First-principles data

Crystal, Symmetry, Theory, Volume [Å³/atom], observed
CrGd2NaS5, Cmcm, GGA-PBE, 22.2, -
BiSb3Te6, R3m, r2SCAN+D4, 33.7, -
Rb2AgTaS4, Fddd, HSEsol, 29.4, volume = 29.64 Å³/atom (diffraction)
H4Li3Rh, Cmcm, r²SCAN, 9.2, -